At the DFT-HSE06 level, Cd6TeSe5 (Cm) shows an average volume per atom of 30.0 A^3/atom.
At the PBEsol+D3(BJ) level, zircon-type LuPO<sub>4</sub> (I4<sub>1</sub>/amd, tetragonal) (at a pressure of 8 GPa) shows a computed direct gap E<sub>g</sub>,dir of 6.402 eV. Measurements on LuPO4 (I41/amd) at ambient pressure find a band gap of 8.27 eV (approximate value).
At the evGW0@PBEsol level, ScBiO<sub>3</sub> (R-3, rhombohedral) shows a computed direct gap E<sub>g</sub>,dir of 3.223 eV.
At the DFT-r2SCAN level, Au<sub>2</sub>TiAl (P4/mmm, tetragonal) shows a ρ<sub>calc</sub> of 11.81 g/cm3, an average nearest-neighbor distance of 2.757 Å, a lattice constant a of 3.050 Å, a unit-cell parameter c of 7.081 Å and an average nearest-neighbor distance at the 14-coordinate Ti site of 3.013 Å.
At the DFT (LDA) level, TaIr5Al4 (P4/mmm) (remark: doubtful: it includes the strain energy of another functional's geometry) shows a formation energy from the elements of -0.88 eV atom⁻¹.
According to DFT-r2SCAN, Sr<sub>3</sub>InO (Pm-3m, cubic) ((001) biaxial strain, ε = -1%) has a ρ<sub>calc</sub> of 4.671 g/cm3, an average nearest-neighbor distance of 2.801 Å, a shortest bond length from Sr to its first coordination sphere of 2.575 Å, a d<sub>max</sub> from Sr to its first coordination shell of 2.639 Å and a strain perpendicular to the (001) plane of 1.474 %.
According to PET-OMat-S (machine-learned potential), V5Al (Cmmm) has a Hill shear modulus of 56.31 GPa, a Hill Young's modulus E<sub>H</sub> of 151.4 GPa, a Poisson's ratio (Voigt–Reuss–Hill average) of 0.344, a polycrystalline longitudinal elastic wave velocity v<sub>l</sub> of 6.464 km/s, a transverse acoustic velocity v<sub>T</sub> in polycrystalline form of 3.151 km/s and a Debye temperature derived from elastic moduli of 439.9 K.
At the rVV10 level, Ge₆SSeTe₄ (P3m1) shows a bulk modulus K of 35 GPa.
At the DFT-r2SCAN level, Cd<sub>2</sub>HgZn<sub>3</sub>S<sub>6</sub> (P3m1, trigonal) (remark: without LO-TO splitting) shows a top zone-centre optical mode of 339 cm⁻¹.
At the r²SCAN+D3(BJ) level, ordered InTe<sub>0.5</sub>Se<sub>0.5</sub> (Cm, monoclinic) (uniaxial strain ε = +3% along [010]) shows an average volume per atom of 30.1 A^3/atom.
According to DFT (LDA), BeZn<sub>3</sub>Se<sub>4</sub> (Pm, monoclinic) ((010) biaxial strain, ε = +2.4%) has a computed direct gap E<sub>g</sub>,dir of 1.233 eV.
At the HISS level, Pt4GeSi (P4/mmm) shows an average volume per atom of 15.7 A^3/atom.
According to AM05, W<sub>2</sub>GaC (P6<sub>3</sub>/mmc, hexagonal) has an average volume per atom of 13.0 A^3/atom.
At the BLYP level, TiCo2Si (Fm-3m) shows a net spin moment of 0.50 μ_B/atom. In experiments on it, the saturation moment per atom is 0.49 μB (L2_1 Heusler, 5 K, SQUID magnetometry).
At the rVV10 level, MgGaAlSeS<sub>2</sub>Te (P1, triclinic) shows a formation energy from the elements of -0.92 eV atom⁻¹.
According to SCAN+rVV10, ordered Ge<sub>0.5</sub>Si<sub>0.5</sub>SSe (C2, monoclinic) has a m<sub>h</sub>* (harmonic average over directions) of 1.119 m0.
At the N12-SX level, ordered GaP<sub>0.4</sub>As<sub>0.6</sub> (I-4m2, tetragonal) shows a computed direct gap E<sub>g</sub>,dir of 2.044 eV. As measured, GaP0.4As0.6 (alloy, F-43m) has a band gap of 1.91 eV (300 K).
At the DFT-HSE06 level, PtTe2 (P-3m1) (+2.25% shear strain between [1-100] and [11-20]) (remark: without LO-TO splitting) shows a top zone-centre optical mode of 179 cm⁻¹.
At the DFT (LDA) level, Cu<sub>2</sub>Si (Fm-3m, cubic) shows an elastic stiffness c44 of 48.17 GPa, a Poisson's ratio (Voigt–Reuss–Hill average) of 0.383, a polycrystalline longitudinal elastic wave velocity v<sub>l</sub> of 5.413 km/s, a transverse acoustic velocity v<sub>T</sub> in polycrystalline form of 2.354 km/s and a Debye temperature derived from elastic moduli of 334.7 K.
According to SCAN, LaTiAlGe<sub>2</sub> (I-4m2, tetragonal) (remark: doubtful: the average over energy may be far from the value at the Fermi level itself, and can even change the other way) has a density of states N(E) averaged over approximately E<sub>F</sub> ± 0.2 eV of 0.646 states/eV per atom.
According to DFT-HSE06, SnGe<sub>2</sub>Te<sub>3</sub> (Cm, monoclinic) has a computed direct gap E<sub>g</sub>,dir of 0.699 eV.
At the rVV10 level, HfNb2Se5Te (Cm) shows a formation energy from the elements of -0.85 eV atom⁻¹.
At the DFT-PBEsol level, Ba<sub>2</sub>CuAuO<sub>4</sub> (C2/m, monoclinic) (remark: doubtful) shows a ⟨ε<sub>∞</sub>⟩ of 6.592 and a static refractive index n(0) averaged over directions of 2.567.
At the MACE-MPA-0 (machine-learned potential) level, K<sub>2</sub>YO<sub>6</sub>I (Fm-3m, cubic) shows a min. optical phonon freq. at Γ (imag. as negative) of 91.97 cm⁻¹.
According to DFT-r2SCAN, PdCuAl2 (P4/mmm) (on the lattice of PdCuZn2) has an average nearest-neighbor distance of 2.614 Å and an average nearest-neighbor distance at the 12-coordinate Al site of 2.667 Å.
According to DFT-PBEsol, ScInCO (R-3m, rhombohedral) has a formation energy from the elements of -1.11 eV atom⁻¹.
According to PET-OMat-S (machine-learned potential), ZrZnCoAl (F-43m) has a polycrystalline longitudinal elastic wave velocity v<sub>l</sub> of 5.365 km/s, a transverse acoustic velocity v<sub>T</sub> in polycrystalline form of 2.573 km/s and a Debye temperature derived from elastic moduli of 349.0 K.
According to DFT-r2SCAN, Li4Mg2Cd2BiSb3 (Fmm2) has a ρ<sub>calc</sub> of 4.842 g/cm3, an average nearest-neighbor distance of 2.884 Å, a lattice constant a of 9.475 Å, a length of lattice vector b of 9.476 Å, a unit-cell parameter c of 13.38 Å and a Bi–neighbour distance averaged over the 8 closest atoms of 2.929 Å.
At the DFT-PBEsol level, stannite Cu<sub>2</sub>CdSnS<sub>4</sub> (I-42m, tetragonal) (remark: without LO-TO splitting) shows a top zone-centre optical mode of 339 cm⁻¹.
At the DFT-HSE06 level, Ti<sub>5</sub>Cu (Cmmm, orthorhombic) (remark: without LO-TO splitting) shows a top zone-centre optical mode of 281 cm⁻¹.
At the rMS-RPBEl level, Pd<sub>2</sub>CuSn<sub>4</sub> (R-3m, rhombohedral) shows a density of states N(E) averaged over approximately E<sub>F</sub> ± 0.2 eV of 0.361 states/eV per atom.
At the DFT-HSE06 level, Ni3Zn3Ge (R-3m) shows a formation energy from the elements of -0.22 eV atom⁻¹.